Calculated properties

r²SCAN gives monoclinic Pt₃CoCu₆Al₂ in Cm a magnetic moment of 0.16 μ_B/atom.
HSE06 gives SnReF6 in R-3 (on the lattice of PbReF6) a magnetic moment of 0.38 μ_B/atom.
PBEsol predicts that trigonal SrCoInO₆ in P-31c (remark: doubtful: two programs disagree under PBEsol) has a magnetic moment of 0.44 μ_B/atom.
PBEsol gives cubic SrCaFeGeO₆ in F-43m (constrained to the SrCaFeSnO₆ lattice) a magnetic moment of 0.40 μ_B/atom.
PBEsol gives cubic NaAc₂RuSe₆ in Fm-3m (remark: not the ground state) a magnetic moment of 0.16 μ_B/atom.
vdW-DF predicts that tetragonal Fe₅Pb in P4/mmm (AFM, alternating (110) planes) has a magnetic moment of 0.00 μ_B/atom.
LDA gives MnCo2Sn in Fm-3m a magnetic moment of 1.25 μ_B/atom. Experimentally, it has a saturation moment per atom of 1.27 μB (saturation magnetisation).
r2SCAN+SOC predicts that tetragonal Ba₂RuPbS₆ in P4/mmm has a magnetic moment of 0.31 μ_B/atom.
DD-RSH-CAM gives tetragonal Cs₂MnF₂Br₄ in I4/mmm a magnetic moment of 0.33 μ_B/atom.
HSE06 predicts that InFeB2O6 in R-3 (spins 120° spiral) has a magnetic moment of 0.00 μ_B/atom.
PBEsol predicts that monoclinic FeHgO in C2/m (ferromagnetic) has a magnetic moment of 0.98 μ_B/atom.
HSE12s gives orthorhombic MnFePtCo in Imm2 (uniaxial strain ε = -1.2% along [100]) (remark: doubtful: it relaxed to a cell whose proportions differ from the given one's by over 8%) a magnetic moment of 0.00 μ_B/atom.
r2SCAN+D3(BJ) predicts that monoclinic C₄H₁₆Cl₄FeN₂ in P2₁/c has a magnetic moment of 0.15 μ_B/atom.
OFR2 predicts that ZrCo2Al in Fm-3m (on the lattice of ZrCo2Ga) has a magnetic moment of 0.25 μ_B/atom. As measured, unstrained ZrCo2Al (L2_1, Fm-3m) has a saturation moment per atom of 0.15 μB.
PBEsol predicts that HfZr3Co4Ni4In4 in P-43m has a magnetic moment of 0.19 μ_B/atom.
HSE12s predicts that tetragonal TiMnPd₆ in P4/mmm has a magnetic moment of 0.59 μ_B/atom.